Calculated properties

Crystal  Space group  System  Method  Result  observed
rhombohedral AuLi2Br3  R-3m  -  HSE06  calculated minimum direct band gap 4.14 eV  -
tetragonal AlCsSi  P4/nmm  -  r2SCAN  D_calc 3.57 g/cm3; cohesive energy 3.10 eV/atom; density of states at the Fermi energy 0.168 per eV per atom  -
Sr2NiOsO6  I4/m  -  r2SCAN  mean atomic volume 12.1 Å3/atom  -
tetragonal Ni2CdO4  I41/amd  -  r2SCAN+U+rVV10  net spin moment 0.29 μB/atom  -
rhombohedral Ag2O  R-3m  -  PBE  mean atomic volume 14.7 Å3/atom  Ag2O (Pn-3m): volume = 17.50 Å³/atom (diffraction)
tetragonal CuCsO  I4/mmm  -  PBEsol, harmonic  lowest Γ-point optical phonon frequency (PBEsol, negative if imaginary) 39 cm⁻¹; highest zone-centre vibrational frequency in PBEsol neglecting LO–TO splitting 600 cm⁻¹; min ω_ph(q) over cell-doubling q (PBEsol, < 0 if imaginary) 18 cm⁻¹; most negative imaginary-mode wavenumber calculated with the PBEsol functional (0 if none) 0 cm⁻¹; highest phonon frequency calculated with PBEsol 625 cm⁻¹; average phonon wavenumber in GGA-PBEsol 206 cm⁻¹  -
trigonal In2Ni3S2  P-3m1  spin-paired calculation  r2SCAN  D_calc 6.10 g/cm3; cohesive energy 3.79 eV/atom; density of states at the Fermi energy 0.43 per eV per atom  -
orthorhombic Al2ZrSc3Si4  Amm2  -  r2SCAN  D_calc 3.78 g/cm3; energy relative to competing phases 29 meV atom⁻¹; cohesive energy 5.09 eV/atom; density of states at the Fermi energy 0.41 per eV per atom  -
Ga4AlAs5  I-4  -  the Wannier-Mott model (on r2SCAN's masses and permittivity)  Wannier-Mott exciton binding energy 0.006 eV; exciton Bohr radius (Wannier-Mott model) 117.7 angstrom  -
cubic CrEuN3  Pm-3m  -  PBE  shear modulus of elasticity 81 GPa; E-modulus 214 GPa  -
monoclinic BiCaO2Cl  P21/m  -  HSE06  net spin moment 0.00 μB/atom  -
orthorhombic Si2O5H2  Ccc2  -  r2SCAN  mean atomic volume 13.9 Å3/atom  -